DFT results

- tetragonal calcium zirconium oxide (CaZrO₃) in No. 140: PBEsol ΔH_f -3.33 eV/atom; vs observed: CaZrO3 (Pnma): formation enthalpy = -1776 kJ/mol (powder, 298.15 K, hydrofluoric acid solution calorimetry)
- AuBiO2 in P21/m: WC (remark: doubtful: it includes the strain energy of another functional's geometry) ΔH_f -0.76 eV/atom